Fe3Si4 (#12), (001) face, 13.3 Å thin film; DFT-PBEsol; electronic DOS in a window of about ±0.2 eV centered on the Fermi energy: 0.791 states/eV per atom; spin polarization ratio near the Fermi energy: -12.96 %; highest spin moment of any atom: 1.566 Bohr magnetons
AlCu7Y2 (#115); DFT (LDA); electronic DOS in a window of about ±0.4 eV centered on the Fermi energy: 0.524 states/eV per atom
AlB2-type TiB2, Cd_Ti, 1 in every 8 substituted; DFT-PBEsol; electronic DOS in a window of about ±0.4 eV centered on the Fermi energy: 0.185 states/eV per atom
In3P2Sb (Cmc21); DFT-PBEsol (remark: without LO-TO splitting); top zone-centre optical mode: 320 cm-1 [expt.: In3P2Sb (alloy, F-43m): highest zone-centre phonon = 295 cm⁻¹ (film, room-temperature Raman scattering)]
Pt2YBa (#123), (110) face, 5.0 Å thin film; DFT-r2SCAN; E_surf: 0.7 J m⁻²
WMo3Se5Te3 (P1), I substituting for Te (next to 2 Mo and 1 W), 1 in 6; r2SCAN+D3(BJ); lattice parameter a: 3.381 Å; b-axis length: 5.850 Å; c: 13.93 Å; mean dopant-site bond length (CN = 3): 2.753 Å; ΔV/V (per-atom volumes): -0.058 %
Ba3Pd4Zn4 (I-43m), (001) surface, 7.9 Å film; DFT-r2SCAN; E_surf: 0.8 J m⁻²
Rh4VMg3 (#123), (110) face, 8.6 Å thin film; DFT (LDA); electronic DOS in a window of about ±0.2 eV centered on the Fermi energy: 0.754 states/eV per atom; highest spin moment of any atom: 0.005 Bohr magnetons
PtIrTiMg (#119); SevenNet-l3i5 (machine-learned potential); softest optical mode frequency at q = 0 (negative if unstable): 88.54 cm-1
MnTiO4 (#13), (001) face, 9.7 Å thin film; DFT-HSE06 (remark: not the ground state); mean nearest-neighbor separation: 1.822 Å; geometric slab thickness excluding atomic radii: 8.849 Å; shortest interatomic contact: 1.780 Å
In3AuCa3Si2 (#189); optB86b-vdW (remark: doubtful: it includes the strain energy of another functional's geometry); formation energy from the elements: -0.5 eV atom⁻¹
K2NiF4-type Ca2SiO4, Ag_Ca, 1 in every 10 substituted; DFT (LDA); total spin moment per cell: 0.990 Bohr magnetons; highest spin moment of any atom: 0.265 Bohr magnetons
Al3AgNi (#160), V_Ni (q = 0), 35-atom supercell, referenced to the pure elements; AM05 (remark: doubtful: it includes the strain energy of another functional's geometry); defect formation enthalpy ΔHf: 1.0 eV
Ga2In2La3 (#12), (010) face, 10.4 Å thin film; optPBE-vdW; work function Φ: 3.3 eV
SnHgCa, (10-10) film, approximately 8 Å thick; DFT-PBEsol; lattice parameter a: 4.805 Å; b-axis length: 7.652 Å; mean nearest-neighbor separation: 2.974 Å; out-of-plane distance between the outermost atoms: 7.213 Å
pyrochlore-type In2Si2O7, Se_In, 1 in every 8 substituted; DFT-r2SCAN (remark: doubtful: the cell isn't fully relaxed); total spin moment per cell: 1 Bohr magnetons; highest spin moment of any atom: 0.288 Bohr magnetons
Pt5Rh3 (#139), Ni_Pt (next to 6 Pt and 6 Rh), 1 in every 20 substituted; DFT-r2SCAN; electronic DOS in a window of about ±0.4 eV centered on the Fermi energy: 1.380 states/eV per atom; spin polarization ratio near the Fermi energy: -2.77 %; highest spin moment of any atom: 1.175 Bohr magnetons
Zn2AuY3 (#164), Ni_Au, 1 in every 6 substituted; PET-OMat-S (machine-learned potential); substitutional energy: 1.0 eV
Ga4PdIr2Ba (#166); SevenNet-l3i5 (machine-learned potential); bulk elastic modulus: 84 GPa
PbGa3Pt2Ba2 (#1); DFT-r2SCAN; lattice parameter a: 4.293 Å; b-axis length: 6.605 Å; c: 7.487 Å; density: 8.940 g cm⁻³; mean nearest-neighbor separation: 2.810 Å; mean interatomic distance between lead and its 6 nearest neighbouring atoms: 2.959 Å
ZnMg5 (#155), Ga_Zn, 1 in every 8 substituted; DFT-PBEsol; substitutional energy: -0.2 eV
GaIn2Sc3N6 (#164), V_Sc (q = 0) (site 2 of 2), calculated in a cell of 36 atoms; DFT-r2SCAN; mean outward relaxation of the nearest neighbours around the defect: 0.153 Å; displacement d_max of the most displaced host atom: 0.153 Å
MoWS2Se2 (#25), I_S (next to 1 Mo and 2 W), 1 in every 8 substituted; r2SCAN+rVV10; computed max. energy gap near EF: 0.575 eV; computed E_LUMO − E_HOMO: 0.000 eV [expt.: MoWS2Se2 (alloy, P63/mmc): optical gap = 1.74 eV (nanostructure, UV-Vis absorbance)]
ZnZr2N (#63), (001) face, 4.4 Å thin film; DFT-PBEsol; E_surf: 1.7 J m⁻²
Al3InSb4 (#8), (010) face, 11.1 Å thin film; TASK; IP: 5.0 eV
Al4PAs3 (R3m), neutral P-on-As antisite (site 1 of 3), 32-atom cell, from the pure elements; DFT (LDA) (remark: doubtful: it includes the strain energy of another functional's geometry); defect formation enthalpy ΔHf: -0.2 eV
Ga10NiCoSc2 (#123), C_i (q = 0), calculated in a cell of 28 atoms; r2SCAN+SOC; electronic DOS in a window of about ±0.4 eV centered on the Fermi energy: 0.312 states/eV per atom
Hf6PtIn2 (P-62m), neutral Pt-on-In antisite, 27-atom cell; r2SCAN+D3(BJ); electronic DOS in a window of about ±0.4 eV centered on the Fermi energy: 0.828 states/eV per atom
CdPb2STe2 (#164); optB86b-vdW (remark: doubtful: the gap is so narrow that the bands may be inverted); electron effective mass m*: 0.20 m_e
Hf3Nb4C2N5 (P1), Se substituting for N (site 3 of 5), 1 in 10; r2SCAN+rVV10; substitutional energy: 4.5 eV
Zn2CdS3 (#44), V_S (q = 0) (next to 1 Cd and 3 Zn), 30-atom supercell, referenced to the pure elements; PET-OMat-S (machine-learned potential); defect formation enthalpy ΔHf: 3.1 eV
Zn4Hg3CdTe8 (#25), V_Zn (q = 0) (site 1 of 3), calculated in a cell of 32 atoms; DFT-r2SCAN; mean outward relaxation of the nearest neighbours around the defect: -0.121 Å; displacement d_max of the most displaced host atom: 0.244 Å